Simulation summary

Compound; Symmetry; Case; experiment; Functional; Remark; Result
Cd₃SSeTe; P3m1, No. 156; -; -; Stillinger-Weber (force field); -; "shear modulus (VRH average) 27.50 GPa; E_VRH 69.73 GPa; C11 85.94 GPa; C12 31.06 GPa; C13 30.04 GPa; C33 96.83 GPa"
LiMnO₄P; Fdd2, No. 43; -; LiMnO4P (Pnma): volume 10.81 Å³/atom (diffraction); GGA-PBE; not the ground state; volume 11.0 Å^3/atom
AsGaInN; Pmm2, No. 25; -; -; SCAN; -; "average DOS within approximately ±0.2 eV of the Fermi level 0.212 states/eV per atom; ⟨vF⟩ 4.993 10⁵ m/s"
S₂Sn; -; free-standing 2D crystal, isotropic in-plane strain of +1.5%; -; LDA; without LO-TO splitting; ω_max(Γ) 350 1/cm